compound  space group  case  theory  remark  result  expt.
hafnium zirconium nitride Hf5ZrN6  P2/m, monoclinic  shear strain of +2.25% between the [010] and [001] directions  DFT (PBEsol)  -  mean nearest-neighbour distance 2.221 Å; shortest Hf–neighbor distance in the first coordination shell 2.200 Å; maximum distance from Hf to its first-shell neighbors 2.276 Å  -
Al2SeS  P3m1, trigonal  P3m1 ordering, 33% unlike pairs  PET-MAD-S 1.6+D3(BJ) (machine-learned potential)  -  mean atomic volume 23.3 Å³ per atom  -
CaCO3  Pnma  +2% biaxial strain in the (010) plane, other dimensions held  DFT (PBE)  -  E(ε) − E(0) 3.432 meV atom⁻¹; average in-plane stress (σxx + σyy)/2 (tensile > 0) 2.466 GPa  -
Li-Ag-Al compound LiAg2Al  Fm-3m, cubic  using the LiAg2In cell parameters  LAK  -  electronic density of states near the Fermi level (within about 0.2 eV) 0.310 states/eV per atom; average vF 11.54 10⁵ m/s  -
calcium barium oxide Ca3BaO  Pm-3m, cubic  -  DFT (PBE)  -  theoretical band gap 0.00 eV  -
tantalum niobium carbide TaNbC2  P-6, hexagonal  at 7.5 GPa  DFT (PBE)  -  electronic density of states near the Fermi level (within about 0.4 eV) 0.520 states/eV per atom  -
wurtzite GaSb  P6_3mc, hexagonal  -3% equibiaxial strain in (10-10)  PET-OMAD-S (machine-learned potential)  without LO-TO splitting  maximum zone-center phonon frequency (no LO-TO splitting) 226 1/cm  unstrained GaSb (zinc blende, F-43m): highest zone-centre phonon 225.6 cm⁻¹ (Raman scattering)
Se  P3121  -1% uniaxial strain along [0001]  hybrid DFT (HSE06)  -  theoretical band gap 1.12 eV  unstrained Se (P3121): band gap 1.85 eV (300 K)
strontium lead niobium oxide SrPbNb2O6  P4/mmm, tetragonal  +1% axial strain in the [001] direction  DFT (PBE)  -  mean atomic volume 13.6 Å³ per atom  -
Zr2S3Se  P3m1  -  r²SCAN+rVV10  -  mean atomic volume 23.5 Å³ per atom  -
SiO2  P6_322, hexagonal  +2.4% equibiaxial strain in (10-10)  Vashishta (force field)  -  E(ε) − E(0) 4.209 meV atom⁻¹; average in-plane stress (σxx + σyy)/2 (tensile > 0) 1.793 GPa  -
cadmium selenide CdSe  -  isolated sheet  DFT (PBEsol)  -  mean nearest-neighbour distance 2.731 Å; out-of-plane distance between the outermost atoms 3.239 Å; cell parameter a 3.862 Å; mean Cd-site bond distance (CN = 5) 2.768 Å  -
tetragonal perovskite SrRuO3  I4/mcm, tetragonal  +1% axial strain in the [110] direction  DFT (PBE)  -  electronic density of states near the Fermi level (within about 0.2 eV) 0.448 states/eV per atom; electron spin polarization in an energy window around EF -35.62 %; largest on-site spin moment 1.309 μB; E(ε) − E(0) 0.832 meV atom⁻¹; longitudinal stress in uniaxial tension (+) or compression (−) 2.255 GPa  unstrained SrRuO3 (perovskite, Pnma): ordered moment 1.4 μB (for Ru, neutron diffraction)
half-Heusler HfPtGe  F-43m, cubic  -  DFT (LDA)  -  compression modulus 184 GPa  -
lanthanum yttrium aluminum oxide LaY5Al2O12  Cm, monoclinic  shear strain of +3.38% between the [001] and [010] directions  DFT (PBEsol)  -  electron band mass 0.50 m0  -
TlAlPAs  P3m1, trigonal  -  hybrid DFT (HSE06)  -  theoretical smallest valence-to-conduction band gap at the same k-point 0.277 eV  -
AlOCl  Pmmn, orthorhombic  -  PBE+D3(BJ)  -  cell parameter a 3.149 Å; b-axis length 3.635 Å; cell length c 7.825 Å; ρ 2.908 g/cm3; mean nearest-neighbour distance 2.013 Å; shortest O–neighbor distance in the first coordination shell 1.869 Å  a = 3.61, b = 3.62, c = 7.67 Å (diffraction, on the paper's own axes), density 2.6 g/cm³ (powder, X-ray density, X-ray diffraction)
hcp Rh  P63/mmc  -  DFT (PBE)  -  lowest optical phonon frequency at Γ (imaginary shown as negative) 148.2 1/cm  -
WMo  Cmmm  -3% biaxial strain in the (001) plane  DFT (PBEsol)  -  lowest optical phonon frequency at Γ (imaginary shown as negative) 143.9 1/cm  -
NaPd4Sb2  R-3m  -  SevenNet-0 (machine-learned potential)  without LO-TO splitting  maximum zone-center phonon frequency (no LO-TO splitting) 171 1/cm  -
AgCuGa2Se4  I-4  -2.25% uniaxial strain along [110], other dimensions held  MACE-MPA-0 (machine-learned potential)  -  E(ε) − E(0) 3.349 meV atom⁻¹; longitudinal stress in uniaxial tension (+) or compression (−) -2.004 GPa  -
LiGaO2  I41/amd  -  TPSS  -  formation energy -2.03 eV atom⁻¹  -
lanthanum tin germanide LaSn2Ge2  P-3m1, trigonal  -  PET-OMat-S (machine-learned potential)  -  formation energy -0.32 eV atom⁻¹  -
Cd5SSe2Te2  R3m, rhombohedral  -  r²SCAN+D3(BJ)  -  electron band mass 0.10 m0  -
SnGeN2  P-6m2  -  rev-vdW-DF2  -  formation energy 0.64 eV atom⁻¹  -
magnesium chromium oxide MgCrO3  Pm-3m, cubic  using the MgVO3 cell parameters  DFT (PBE)  -  total magnetic moment per atom 0.40 μB per atom  -
hafnium zirconium oxide HfZr3O8  P-4m2, tetragonal  -0.8% equibiaxial strain in (001)  PBEsol+SOC  -  electron band mass 0.82 m0  -
In3GaSe3S  P3m1, trigonal  at 4 GPa  PET-OMat-S+D3(BJ) (machine-learned potential)  -  mean atomic volume 24.7 Å³ per atom  -
MgAs2O6  P4_2/mnm, tetragonal  -  DFT (PBE)  doubtful: it includes the strain energy of another functional's geometry  formation energy -1.30 eV atom⁻¹  -
Fe-Pt-Ni compound Fe2PtNi  Cmmm, orthorhombic  -3% equibiaxial strain in (010)  MACE-MPA-0 (machine-learned potential)  -  mean atomic volume 12.6 Å³ per atom  -
Pt3Ni5Ge3Si5  Pm, monoclinic  -  DFT (PBEsol)  -  cell parameter a 5.335 Å; b-axis length 3.478 Å; cell length c 11.67 Å; ρ 9.489 g/cm3; mean nearest-neighbour distance 2.341 Å; β (conventional cell) 90.12 degrees  -
δ3-MoN  -  -0.8% equibiaxial strain in (0001)  DFT (r2SCAN)  -  relative change in the (0001) interplanar spacing 0.479 %  -